Simulation summary

Formula; Space group; System; Theory; Remark; Result; lab value
B2 NiAl; Pm-3m; -2% uniaxial strain along [110]; optB88-vdW; -; "density of states within about 0.2 eV of the Fermi energy 0.416 states/eV per atom; average electron speed at the Fermi level 7.038 10⁵ m/s; E(ε) − E(0) 3.237 meV per atom; stress along the uniaxial loading direction (positive for tension) -3.981 GPa"; -
V2ZrN; Cmmm; -; MACE-MPA-0 (machine-learned potential); without LO-TO splitting; highest optical phonon frequency at Γ 487 cm^-1; -
IrPtO4; Cmmm; -; HSEsol; doubtful: the cells may be in different spin or electronic states, so their differences needn't come from the stated change; density of states within about 0.4 eV of the Fermi energy 0.330 states/eV per atom; -
V2MoO8; Cmm2; ε_[100] = -1%, uniaxial; DD-r2SCANH; -; theoretical minimum direct energy gap 3.143 eV; -
delafossite CuInO2; R-3m; +3.6% shear strain between [11-20] and [1-100]; DFT-HSE06; -; frequency of the lowest Γ-point optical mode (negative values denote imaginary frequencies) 125.2 cm^-1; -
Ga2NP; R3m; ε_[1-100] = +2%, uniaxial; DFT-PBEsol; -; "c-axis lattice parameter 17.44 angstrom; density ρ 4.879 g cm⁻³; average nearest-neighbor distance 2.064 angstrom; shortest bond length from P to its first coordination sphere 2.258 angstrom; distance from P to its farthest first-shell neighbor 2.345 angstrom; mean strain normal to the load axis -0.526 %"; -
CdI2-type GeTe2; -; -; BEEF-vdW; -; frequency of the lowest Γ-point optical mode (negative values denote imaginary frequencies) 91.45 cm^-1; -
TiRuAl2; P-6m2; -; DFT (LDA); -; "elastic constant C13 105.8 GPa; elastic constant C33 299.5 GPa; elastic constant C44 111.0 GPa; Hill-averaged Poisson ratio 0.265; polycrystalline P-wave velocity 6.852 km s⁻¹; isotropic aggregate VS 3.877 km s⁻¹"; -
Sr2Ca2IBr7; Cm; -; DFT-r2SCAN; doubtful: it includes the strain energy of another functional's geometry; alloy formation enthalpy from the P2/m parent compounds SrCaI4 and SrCaBr4 1.725 meV per atom; -
In2GaAl2P5; R3m; at 1 GPa; DFT-PBEsol; without LO-TO splitting; highest optical phonon frequency at Γ 457 cm^-1; -
FeCo4Ni; P3m1; -; DFT-r2SCAN; -; E_form 0.01 eV atom⁻¹; -
K2Ca2AsP; P-4m2; -; PET-OMat-S (machine-learned potential); -; E_form -0.65 eV atom⁻¹; -
Ba6ZrSe5S3; Fmm2; -; DFT (LDA); -; mean atomic volume 33.5 A^3/atom; -
SrCaOTe; P63mc; -; vdW-DF2; without LO-TO splitting; highest optical phonon frequency at Γ 526 cm^-1; -
Ba2Cu2STeSe; Cm; -; LC-ωPBE; -; theoretical VBM–CBM gap 6.28 eV; -
Ruddlesden–Popper Sr3Ti2O7; I4/mmm; under +2.25% shear between [100] and [001]; GW (G0W0@r2SCAN); -; theoretical VBM–CBM gap 3.73 eV; unstrained Sr3Ti2O7 (layered perovskite, I4/mmm): band gap 3.2 eV
3R-MoSSe; R3m; +1.5% biaxial strain in the (0001) plane; PBE0; -; theoretical minimum direct energy gap 2.568 eV; -
HfFe4Au; F-43m; -; DFT-HSE06; without LO-TO splitting; highest optical phonon frequency at Γ 357 cm^-1; -
K3SbS3; R3m; -; DFT-HSE06; -; theoretical minimum direct energy gap 3.710 eV; -
rutile-type RuO2; -; -; HSE12s; -; mean atomic volume 10.1 A^3/atom; volume 10.45 Å³/atom (diffraction)
Li3Ag3In2Al4Se12; I-4; -; DFT-PBEsol; -; me* 0.18 m₀; -
ZnS; P63mc; +3% biaxial strain in the (0001) plane; DFT-r2SCAN; -; static dielectric constant 9.1; unstrained ZnS (phase not stated): static permittivity 8.3 (bulk value)
TiRhP; P-62m; -; MACE-MPA-0 (machine-learned potential); -; E_form -1.10 eV atom⁻¹; -
Ta2Pd; P4/nmm; -; PET-OMAD-S (machine-learned potential); -; mean atomic volume 16.6 A^3/atom; -